{"formula": "rock-salt niobium carbide", "xc": "LAK", "near-Fermi-level density of states (DOS, window half-width ≈ 0.4 eV) [states/eV per atom]": 0.351}
{"formula": "TiTaRuCo", "sg": "P4mm", "case": "(110) surface, 8.6 Å film", "xc": "LDA", "total magnetic moment per atom [μ_B/atom]": 0.08}
{"formula": "Ru2Pt2NiAl5", "sg": "P4mm", "case": "(110) surface, 8.7 Å film", "xc": "GGA-PBE", "near-Fermi-level density of states (DOS, window half-width ≈ 0.2 eV) [states/eV per atom]": 0.473}
{"formula": "rutile germanium dioxide", "xc": "PBE+D3(BJ)", "remark": "doubtful: it includes the strain energy of another functional's geometry", "formation energy from the elements [eV atom⁻¹]": -1.70, "observed": "formation enthalpy -580.2 kJ/mol (crII, 298.15 K)"}
{"formula": "ScHO2", "sg": "Cmc21", "case": "sheet, 3L", "xc": "optB88-vdW", "theoretical direct gap Eg,dir [eV]": 4.467}
{"formula": "TaTiCN", "sg": "P4/mmm", "case": "Sb substituting for Ti, 1 in 8", "xc": "GGA-PBEsol", "near-Fermi-level density of states (DOS, window half-width ≈ 0.4 eV) [states/eV per atom]": 0.322}
{"formula": "TiW4", "sg": "Fmmm", "xc": "GGA-PBEsol", "near-Fermi-level density of states (DOS, window half-width ≈ 0.2 eV) [states/eV per atom]": 0.678}
{"formula": "Cs2SnBr2I4", "sg": "Imm2", "xc": "GGA-PBE", "lattice parameter a [Å]": 8.416, "lattice parameter b [Å]": 11.80, "lattice constant c [Å]": 8.343, "volumetric mass density [g/cm³]": 4.216, "average nearest-neighbor distance [Å]": 3.101, "average bond length from Cs to its 12 closest atoms [Å]": 4.187}
{"formula": "Cs2CdClF3", "sg": "Immm", "xc": "PBE+D3(BJ)", "formation energy from the elements [eV atom⁻¹]": -2.47}
{"formula": "AsPTe3", "sg": "C2/m", "xc": "optB86b-vdW", "remark": "doubtful: the gap is so narrow that the bands may be inverted", "effective mass of electrons [m₀]": 0.11}
{"formula": "CoNiB2", "sg": "Amm2", "case": "Au_Co, 25% Au-doped", "xc": "GGA-PBEsol", "near-Fermi-level density of states (DOS, window half-width ≈ 0.4 eV) [states/eV per atom]": 0.400}
{"formula": "CdMnSe2", "sg": "C2/m", "case": "neutral Mn-on-Cd antisite, 32-atom cell", "xc": "GGA-PBEsol", "net spin magnetic moment per cell [μB]": 4.999, "maximum site-projected spin moment [μB]": 4.177}
{"formula": "ordered ZnS0.4Te0.6", "sg": "Cm", "case": "neutral v_Zn (site 2 of 5), supercell of 30 atoms", "xc": "GGA-PBEsol", "average outward breathing displacement of the defect's nearest neighbours [Å]": -0.263, "largest displacement of a host atom [Å]": 0.270}
{"formula": "ordered W0.5Mo0.5Te2", "sg": "Cm", "xc": "PBE+D3(BJ)", "mean atomic volume [Å³/atom]": 24.4}
{"formula": "TiCrS4", "sg": "P2/m", "case": "sheet, 1 layer thick", "xc": "rev-vdW-DF2", "formation energy from the elements [eV atom⁻¹]": -1.00}
{"formula": "Hf2ZrTiS8", "sg": "P2/m", "case": "sheet, 1 layer", "xc": "vdW-DF-C09", "effective mass of electrons [m₀]": 0.53}
{"formula": "LuAP", "sg": "R3c", "xc": "GGA-PBEsol", "lattice parameter a [Å]": 5.188, "lattice constant c [Å]": 12.80}
{"formula": "Co3PdGeSi3", "sg": "R3", "case": "Al_Co, 16.7% Al-doped", "xc": "GGA-PBEsol", "remark": "doubtful: the average over energy may be far from the value at the Fermi level itself, and can even change the other way", "near-Fermi-level density of states (DOS, window half-width ≈ 0.4 eV) [states/eV per atom]": 0.429}
{"formula": "zinc-blende cadmium telluride", "sg": "F-43m", "xc": "GGA-PBEsol", "Voigt–Reuss–Hill shear modulus [GPa]": 13.89, "E_Hill [GPa]": 37.48, "C11 [GPa]": 52.60, "C12 [GPa]": 35.92, "C44 [GPa]": 19.55, "ν (Hill average)": 0.349, "observed": "shear modulus 14.2 GPa, Young's modulus 36.52 GPa (cubic), C11 53.8 GPa (single crystal, 300 K), C12 36.5 GPa (cubic, single crystal, 300 K, ultrasonic or resonance frequency), C44 19.94 GPa (zincblende, 298 K), Poisson's ratio 0.41 (zincblende)"}
{"formula": "ordered InTe0.25Se0.25S0.5", "sg": "Cm", "xc": "rev-vdW-DF2", "effective mass of electrons [m₀]": 0.09}
{"formula": "Ga2PBi(11-20)", "sg": "R3m", "case": "d_slab = 6.3 Å", "xc": "MACE-MPA-0 (machine-learned potential)", "surface energy γ [J/m^2]": 0.35}
{"formula": "Ag5CuSn2", "sg": "Pm", "case": "Au_Ag (site 2 of 5), (001) biaxial strain ε∥ = +0.8% (ordered-cell indexing), 20% Au", "xc": "WC", "near-Fermi-level density of states (DOS, window half-width ≈ 0.4 eV) [states/eV per atom]": 0.270}
{"formula": "anti-Ruddlesden-Popper Ca4Sb2O", "sg": "I4/mmm", "case": "neutral Li_i, 35-atom supercell, referenced to the pure elements", "xc": "r²SCAN", "E_f [eV]": 0.82}
{"formula": "ordered W0.5Mo0.5(0 1 0)", "sg": "Cmmm", "case": "d_slab = 6.7 Å", "xc": "LDA", "remark": "doubtful: it includes the strain energy of another functional's geometry", "surface energy γ [J/m^2]": 3.52}